DFT results

Formula	Space group	Case	Method	Remark	Result	measured
ScBN2	P-6m2, hexagonal	-	DFT-LDA	doubtful: it relaxed to a cell whose proportions differ from the given one's by over 8%	volume 12.7 Å³/atom	-
TaW	Cmmm, orthorhombic	under biaxial strain of +2.4% in the (001) plane	DFT (PBE)	-	volume 17.4 Å³/atom	-
VRuO4	Cmmm, orthorhombic	under biaxial strain of +1% in the (001) plane	CHGNet 0.3.0 (machine-learned potential)	doubtful: it relaxed to a cell whose proportions differ from the given one's by over 8%	E_strained − E_unstrained 1.157 meV per atom; mean in-plane normal stress in the tension-positive convention 1.483 GPa	-
WMoN2	Pnnm, orthorhombic	-	PET-OMat-S (machine-learned potential)	-	lowest ω_opt(Γ) (< 0 if imaginary) -79.98 cm⁻¹	-
In3GaP4	P-4m2, tetragonal	-	GFN1-xTB (tight binding)	without LO-TO splitting	top zone-centre optical mode 360 cm⁻¹	-
hcp Pd	P63/mmc, hexagonal	-	rSCAN	-	density of states within about 0.2 eV of the Fermi energy 2.213 states/eV per atom	-
Pt2PdCoSi4	Pm, monoclinic	-	DFT (PBE)	-	average nearest-neighbor distance at the 10-coordinate Co site 2.566 Å	-
GeSi3	Fmm2, orthorhombic	under biaxial strain of +2% in the (100) plane	DFT-LDA	-	E_strained − E_unstrained 9.211 meV per atom; mean in-plane normal stress in the tension-positive convention 3.405 GPa	-
Pd8In2Se	P4/mmm, tetragonal	applied [100]–[001] shear of +2.25%	optB88-vdW	-	calculated band gap E_g 0.00 eV	-
Ag2S	Fm-3m, cubic	-	DFT (r2SCAN)	-	volume 19.8 Å³/atom	Ag2S (P21/c): volume = 18.95 Å³/atom (diffraction)
NaRb3H4	Pmmm	-1% uniaxial strain along [010]	DFT-LDA	-	effective mass of electrons 0.44 m_0	-
ScInAl2O6	R32, rhombohedral	R32 site ordering, fraction of unlike pairs = 100%	DFT (PBEsol)	-	volume 10.3 Å³/atom	-
GeSiO4	P21/c	-1.2% biaxial strain in the (010) plane	DFT (PBE)	-	distance from silicon to the furthest atom in its first coordination sphere 1.871 Å; out-of-plane strain ε_⊥ for the (010) orientation 1.206 %	-
Sn4S2SeTe	-	atomically thin sheet, fixed Ge4S2SeTe cell	DFT (PBEsol)	doubtful	CBM depth below vacuum 3.36 eV	-
Sc4AlN5	C2/m, monoclinic	under biaxial strain of +1.5% in the (010) plane	DFT (PBE)	-	E_strained − E_unstrained 6.737 meV per atom; mean in-plane normal stress in the tension-positive convention 6.610 GPa	-
Ge2Pb5C5	P3m1	at 1 GPa	DFT (r2SCAN)	-	volume 19.0 Å³/atom	-
PbSi7	Pm, monoclinic	-	MACE-MPA-0 (machine-learned potential)	-	volume 22.5 Å³/atom	-
InGa2AlAs4	P-4m2, tetragonal	-	DFT (r2SCAN)	-	volume 24.1 Å³/atom	-
Al12P6As3BiSb2	P1, triclinic	-	DFT (PBEsol)	-	volume 23.2 Å³/atom	-
B4 MgSe	-	applied [0001]–[11-20] shear of +5.4%	GW (G0W0@PBE)	-	calculated band gap E_g 4.04 eV	unstrained MgSe (zinc blende, F-43m): band gap = 4.05 eV (300 K)
LiSbTi2S6	R3, rhombohedral	+1.5% [0001] uniaxial strain	DFT (PBE)	doubtful	hole conductivity effective mass (directional harmonic mean) 2.279 m_0	-
CsCl-type RbBr	Pm-3m, cubic	-	rSCAN	-	ΔE_f -2.03 eV atom⁻¹	RbBr (cubic, Fm-3m): formation enthalpy = -394 kJ/mol (298 K)
Ag	Cmcm	-	PBE+rVV10L	doubtful: it includes the strain energy of another functional's geometry	structural energy difference ΔE relative to the fcc phase 106.9 meV per atom	-
RuIrCuNi	P4mm, tetragonal	-	DFT-LDA	-	density of states within about 0.2 eV of the Fermi energy 0.866 states/eV per atom; mean Fermi velocity ⟨v_F⟩ 3.386 10⁵ m/s	-
γ-TeO2	P212121	+1.5% biaxial strain in the (001) plane	HSE06@PBE	-	calculated band gap E_g 4.03 eV	unstrained TeO2 (amorphous): optical gap = 3.79 eV (bulk glass)
ScGe2SbS5	-	atomically thin sheet, uniaxial Δa/a_0 = -1%, with a the shortest lattice vector	DFT (PBE)	doubtful	ionization energy 6.41 eV	-
Pb2SSe	Pmm2	+0.5% uniaxial strain along [010]	PET-OMAD-S (machine-learned potential)	doubtful	E_strained − E_unstrained 0.261 meV per atom; uniaxial stress (tension positive) 0.612 GPa	-
Na3Cl2I	P-3m1	-	MS2	doubtful: it includes the strain energy of another functional's geometry	ΔE_f -1.76 eV atom⁻¹	-
LiAsO3	R-3c, rhombohedral	under biaxial strain of +1% in the (0001) plane	DFT (PBEsol)	-	out-of-plane strain ε_⊥ for the (0001) orientation -0.295 %	-
Ga6P2As3Sb	Cm	-	DFT (PBEsol)	doubtful: the gap is so narrow that the bands may be inverted	hole conductivity effective mass (directional harmonic mean) 0.082 m_0	-
HgInSSe	P-6m2, hexagonal	-	PBE+D3	-	density of states within about 0.2 eV of the Fermi energy 0.266 states/eV per atom; mean Fermi velocity ⟨v_F⟩ 7.542 10⁵ m/s	-
Ba2SnTiO6	Pmm2, orthorhombic	-	DFT (r2SCAN)	-	a 4.068 Å; unit-cell parameter b 8.096 Å; lattice constant c 4.120 Å; D_calc 6.573 g/cm^3; average nearest-neighbor distance ⟨d_NN⟩ 2.140 Å	-